DFT results

[PET-OMAD-S (machine-learned potential)] tantalum phosphide (TaP) [P6̄m2]: shear modulus (Hill average) = 113.0 GPa, Young's modulus (Hill average) = 284.8 GPa, elastic constant C11 = 268.8 GPa, elastic constant C12 = 118.4 GPa, elastic constant C13 = 166.6 GPa, elastic constant C33 = 405.8 GPa
[PBEsol] B₃N₂P [I4̄m2]: lowest optical phonon at the zone centre (negative if imaginary) = 350.4 cm⁻¹, mean lattice thermal conductivity at 300 K = 194.5 W/(m K), lattice thermal conductivity across the c axis at 300 K = 221.3 W/(m K), mean lattice thermal conductivity at 300 K with a single isotope of each element = 213.6 W/(m K)
[r²SCAN] antifluorite rubidium selenide [Fm3̄m], +2.4% biaxial strain in the (001) plane: electron effective mass = 0.33 electron masses
[PET-OMat-S (machine-learned potential)] TaRuRhCu [P4mm]: shear modulus (Hill average) = 79.08 GPa, Young's modulus (Hill average) = 211.4 GPa, elastic constant C11 = 283.5 GPa, elastic constant C12 = 211.7 GPa, elastic constant C13 = 151.9 GPa, elastic constant C33 = 344.1 GPa
[PBE0] rock salt strontium selenide [Fm3̄m], at 6 GPa: theoretical smallest direct gap = 4.511 eV; vs measured: SrSe (NaCl type, Fm-3m) at ambient pressure: smallest direct gap 4.47 eV (single crystal, 2 K, direct gap at X point)
[PET-MAD-S 1.6 (machine-learned potential)] H-phase Ti₂CS: formation energy = -1.5 eV per atom
[PBEsol] ordered AlP₀.₅Sb₀.₅ [P3m1], -3% biaxial strain in the (0001) plane: lattice constant a = 3.972 Å, lattice constant c = 6.878 Å, density = 3.652 g/cm³, mean distance to the nearest neighbour = 2.426 Å, shortest distance from Al to its first shell of neighbours = 2.371 Å, longest distance from Al to its first shell of neighbours = 2.651 Å
[PBEsol] PbHCl [P4/nmm], on the lattice of PbFCl: theoretical band gap = 1.6 eV
[r²SCAN] L21 HfNi₂Sn: density of states within about 0.2 eV of the Fermi level = 0.491 states/eV per atom, mean Fermi velocity = 4.232 10⁵ m/s
[PBE+D3] rock-salt LaSb [Fm-3m], -1% biaxial strain in the (001) plane: mean Fermi velocity = 5.040 10⁵ m/s, Drude plasma energy (mean over directions) = 1.657 eV, Drude plasma energy (in the basal plane) = 1.652 eV, Drude plasma energy (along c) = 1.669 eV, resistivity times mean free path, ρλ (mean over directions) = 94.59 10⁻¹⁶ Ω m², resistivity times mean free path, ρλ (in the basal plane) = 94.99 10⁻¹⁶ Ω m²
[PBE] AgMo₃ [P4/mmm]: elastic constant C13 = 161.1 GPa, elastic constant C33 = 208.9 GPa, elastic constant C44 = 93.09 GPa, Poisson's ratio (Hill average) = 0.350, longitudinal speed of sound in a polycrystal = 5.068 km/s, transverse speed of sound in a polycrystal = 2.433 km/s
[PBEsol] ScInGaN₃ [P3m1]: lowest optical phonon at the zone centre (negative if imaginary) = 110.9 cm⁻¹, mean electronic relative permittivity = 9.397, long-wavelength refractive index (mean over directions) = 3.066
[r²SCAN] Hf2VCN2 [P3m1] (remark: doubtful): formation energy = -1.4 eV per atom
[PBEsol] ordered KBr₀.₇₅Cl₀.₂₅ [Pm3̄m]: bulk modulus = 16 GPa
[PBEsol] half-Heusler TaFeSb [F-43m]: hole mass (harmonic mean over directions) = 0.927 m_e, shear modulus (Hill average) = 95.72 GPa, Young's modulus (Hill average) = 246.4 GPa, elastic constant C11 = 356.9 GPa, elastic constant C12 = 111.1 GPa
[GW (G0W0@PBE)] ordered AlAs₀.₅Sb₀.₅ [P4̄m2], +2% biaxial strain in the (001) plane, other dimensions held: theoretical smallest direct gap = 1.336 eV
[EAM (force field)] D022 titanium trialuminide [I4/mmm], +0.75% biaxial strain in the (001) plane (remark: doubtful: it relaxed to a cell whose proportions differ from the given one's by over 8%): energy relative to the unstrained cell = 0.869 meV/atom, mean in-plane stress, positive in tension = 1.090 GPa
[PBEsol] Ga2AlN3 [I-4m2], -1% biaxial strain in the (001) plane: elastic constant C33 = 293.9 GPa, elastic constant C44 = 158.4 GPa, energy relative to the unstrained cell = 2.116 meV/atom, mean in-plane stress, positive in tension = -2.741 GPa, Poisson's ratio (Hill average) = 0.270, longitudinal speed of sound in a polycrystal = 8.126 km/s
[PET-OMAD-S (machine-learned potential)] SnSi3O8 [Immm]: bulk modulus = 252 GPa
[PBE] rock-salt CaSe [Fm-3m]: theoretical smallest direct gap = 2.936 eV; vs measured: smallest direct gap 4.9 eV (NaCl type, single crystal, 2 K, direct gap at X point)
[PBEsol on HSE06 bands with spin–orbit coupling] AlBNP [P3m1]: electron mobility at 300 K (mean over directions) = 348.2 cm²/(V s), electron mobility at 300 K (in the basal plane) = 285.6 cm²/(V s), electron mobility at 300 K (along c) = 473.6 cm²/(V s), electron mobility at 300 K (along the stress) = 285.6 cm²/(V s), electron mobility at 300 K (across the stress, on average) = 379.6 cm²/(V s), hole mobility at 300 K (mean over directions) = 184.4 cm²/(V s)
[PBEsol] shandite (Ni₃Pb₂S₂): volume = 17 Å³ per atom; vs measured: volume 17.51 Å³/atom (diffraction)
[r²SCAN] HfSiC₂ [R3m] (remark: doubtful): hole mass (harmonic mean over directions) = 1.095 m_e
[PBEsol] K2CuBr4 [P4/mmm], on the lattice of K2PdBr4: spin polarisation near the Fermi level = 12.35 %